Calculated properties

Crystal; Symmetry; System; Method; Remark; Result; expt.
tetragonal MgScIrPt; P4mm, tetragonal; -; DFT (LDA); -; atomic volume 15.4 Å³ per atom; -
Pb2Sn2S3Se; Pm; -; DFT-PBEsol; -; "unit-cell edge length a 7.190 angstrom; unit-cell edge length b 4.150 angstrom; unit-cell parameter c 7.203 angstrom; theoretical density 6.779 g cm⁻³; mean distance to the closest neighbouring atom 2.868 angstrom; conventional-cell β 109.5 degrees"; -
trigonal TiReSeTe3; P3m1, trigonal; -; r²SCAN+rVV10; -; "theoretical density 7.596 g cm⁻³; mean distance to the closest neighbouring atom 2.675 angstrom; unit-cell edge length a 3.616 angstrom; unit-cell parameter c 13.44 angstrom; Re-site bond length averaged over the 6 nearest neighbours 2.623 angstrom"; -
orthorhombic lanthanum indium oxide; Pnma, orthorhombic; under uniaxial strain of -2.25% in the [100] direction, other dimensions fixed; DFT-r2SCAN; -; "mean distance to the closest neighbouring atom 2.193 angstrom; shortest center-to-vertex distance in the O coordination polyhedron 2.142 angstrom; maximum first-shell bond length around oxygen 2.487 angstrom"; -
trigonal MgLaNi2P2; P-3m1, trigonal; biaxially strained by -1.5% in the (11-20) plane; DFT-HSE06; -; theoretical bandgap 0.00 eV; -
rhombohedral CaNi3; R-3m, rhombohedral; -; DFT-PBEsol; -; "theoretical density 5.528 g cm⁻³; mean distance to the closest neighbouring atom 2.408 angstrom; unit-cell edge length a 3.981 angstrom; unit-cell parameter c 14.19 angstrom; Ca-site bond length averaged over the 2 nearest neighbours 2.675 angstrom"; -
orthorhombic TaRuAgCu; Pmmm, orthorhombic; -; r²SCAN+rVV10; -; atomic volume 14.7 Å³ per atom; -
zircon-type scandium orthovanadate; I4_1/amd, tetragonal; -; DFT-HSE06; -; theoretical bandgap 4.12 eV; optical gap = 3.49 eV (77 K, lowest band of the luminescence excitation spectrum)
monoclinic In5GaN6; P2/m, monoclinic; -; BLYP; -; density of electronic states g(E) within roughly 0.4 eV on either side of the Fermi level 0.166 states/eV per atom; -
hexagonal ScTi5; P-62m, hexagonal; -; M06-SX; -; theoretical bandgap 0.00 eV; -
Pb5Ge2S5Se2; R3m; -; LC-ωPBE+SOC; -; theoretical bandgap 4.22 eV; -
tetragonal Zr2Sn; I4/mmm, tetragonal; -; DFT-PBEsol; -; bulk modulus B 111 GPa; -
monoclinic trilithium tantalate; C2/m, monoclinic; biaxially strained by +1% in the (001) plane; DFT-r2SCAN; -; static relative permittivity 47.5; -
orthorhombic Al2BiSbO8; Immm, orthorhombic; -; r²SCAN+D4; doubtful: it includes the strain energy of another functional's geometry; E_form -2.18 eV/atom; -
monoclinic HgTl2PbBr4; C2/m, monoclinic; -; DFT-r2SCAN; -; effective mass of electrons 0.35 m0; -
V5Ni; Cmmm; -; DFT-r2SCAN; -; atomic volume 12.7 Å³ per atom; -